Computed values

When MnRhAs (P-62m) (spins parallel) is calculated with rMS-RPBEl, the density of states within about 0.2 eV of the Fermi level is 0.623 states/eV per atom, the spin polarisation near the Fermi level is -21.45 % and the largest spin moment on one atom is 3.681 μB. As measured, MnRhAs (hexagonal Fe2P-type, P-62m) has an ordered moment of 3.55 μB (for Mn, 6 K, neutron diffraction). We ran PET-OMat-S (machine-learned potential) on Pb₃Pd (Pmmn, #59) and found that its formation energy is -0.10 eV per atom. When pyrochlore Sc2Si2O7 (Fd-3m) (+6.75% shear strain between [001] and [110]) is calculated with r2SCAN meta-GGA (remark: doubtful), the hole mass (harmonic mean over directions) is 1.412 m_e. We ran r2SCAN meta-GGA on Pt₈Sn (I4/mmm, #139) ((110) biaxial strain, ε = +1.6%) and found that its lattice constant a is 8.393 Å, its lattice constant c is 4.059 Å, its density is 19.52 g/cm³, its mean distance to the nearest neighbour is 2.793 Å, its shortest distance from Sn to its first shell of neighbours is 2.796 Å and its longest distance from Sn to its first shell of neighbours is 2.867 Å. When AlAu₂Zr (P6₃/mmc, #194) ((0001) biaxial strain, ε_∥ = -2.4%, ε_⊥ = 0) is calculated with HSE06 hybrid DFT, the density of states within about 0.2 eV of the Fermi level is 0.372 states/eV per atom. We ran DFT (PBEsol) on GeNi₅Pb (P4/mmm, #123) and found that its density of states within about 0.2 eV of the Fermi level is 0.248 states/eV per atom, its shear modulus (Hill average) is 62.69 GPa, its Young's modulus (Hill average) is 167.6 GPa, its elastic constant C11 is 237.4 GPa, its elastic constant C12 is 136.1 GPa and its elastic constant C13 is 138.7 GPa. We ran r²SCAN+rVV10 on Pt₂S₆V (P3̄m1, #164) (at p = 8 GPa) and found that its volume is 16.2 Å³ per atom. When InMgRu (Amm2, #38) ((001) biaxial strain, ε = -3.6%) is calculated with HSE06 hybrid DFT, the theoretical band gap is 0.00 eV.